Simulation summary

GaSc$_8$Sn$_2$ (C2/m, no. 12) was studied in r²SCAN, where its volume equals 23 Å³/atom. Within r²SCAN, PrRhIn5 (P4/mmm) is found to have a volume of 24 Å³/atom. YZrMn17 (P1) was studied in r²SCAN, where its volume equals 16 Å³/atom. Within r²SCAN, Al$_2$Ni$_6$Tb$_3$ (Im$\bar{3}$m, no. 229) is found to have a volume of 16 Å³/atom. Within r²SCAN+U, As$_3$Co$_8$O$_{16}$ (C2/m, no. 12) is found to have a volume of 11 Å³/atom. Ba$_2$CaCrO$_6$ (Fm$\bar{3}$m, no. 225) was studied in r²SCAN, where its volume equals 14 Å³/atom. C$_8$H$_8$ClNO (Cc, no. 9) was studied in r²SCAN+rVV10, where its volume equals 10 Å³/atom. As measured, it has a volume of 10.90 Å³/atom (297 K, diffraction). Within r²SCAN, CoCu$_4$Pd$_5$ (P4/mmm, no. 123) is found to have a volume of 13 Å³/atom. AgPbICl2 (P21/m) was studied in r²SCAN+rVV10, where its volume equals 29 Å³/atom. Within r²SCAN+rVV10, Cl$_5$K$_4$Tl (Immm, no. 71) is found to have a volume of 31 Å³/atom. Ag$_4$CaMg$_8$ (I4/mmm, no. 139) was studied in r²SCAN, where its volume equals 21 Å³/atom. Within r²SCAN+rVV10, C2H8NO6P (P21/c) is found to have a volume of 8 Å³/atom. Measurements on it find a volume of 8.77 Å³/atom (diffraction). BaIn$_6$Sr$_2$ (P6/mmm, no. 191) was studied in r²SCAN, where its volume equals 34 Å³/atom. Within r²SCAN+rVV10, Bi$_2$Se$_6$Sr$_3$ (R$\bar{3}$m, no. 166) is found to have a volume of 30 Å³/atom. Within r²SCAN+rVV10, Ag$_3$SbSe$_4$ (I$\bar{4}$2m, no. 121) is found to have a volume of 27 Å³/atom. Within r²SCAN, ZnGe12Si16P3 (P1) is found to have a volume of 21 Å³/atom. Cr$_2$KO$_8$Sn (P1, no. 1) was studied in r²SCAN+U, where its volume equals 15 Å³/atom. Within r²SCAN, GdHgOSb (P4/nmm, no. 129) is found to have a volume of 22 Å³/atom. Within r²SCAN, CuPtSbO6 (P-31c) is found to have a volume of 11 Å³/atom. CsFeH$_6$In (P312, no. 149) was studied in r²SCAN, where its volume equals 13 Å³/atom. Within r²SCAN, AgAl$_{11}$O$_{17}$ (Cmcm, no. 63) is found to have a volume of 11 Å³/atom. Sc5ZnIn3 (P63/mcm) was studied in r²SCAN, where its volume equals 22 Å³/atom. Within r²SCAN, Dy2Fe17N3 (R-3m) is found to have a volume of 12 Å³/atom. K2HgGeTe4 (I-42m) was studied in r²SCAN+rVV10, where its volume equals 33 Å³/atom.